Simulation summary

PBEsol+D3 run on zinc blende ZnS (F-43m), (110) slab, 7.6 Å thick finished: valence band maximum below the vacuum level = 6.06 eV; vs expt.: ionisation energy 7.5 eV ((110) face, photoemission)
r²SCAN+SOC run on Sb (Im-3m) (remark: doubtful) finished: near-Fermi-level density of states (DOS, window half-width ≈ 0.4 eV) = 0.599 states/eV per atom
PBE run on FeCoSn2 (P6/mmm) finished: magnetic moment per atom = 0.46 μB per atom
PET-OMat-S (machine-learned potential) run on BiSbTe3, neutral bismuth antisite on the antimony site (Bi_Sb) in a sheet, 20-atom cell, μi = μi(pure element) finished: formation enthalpy = -0.24 eV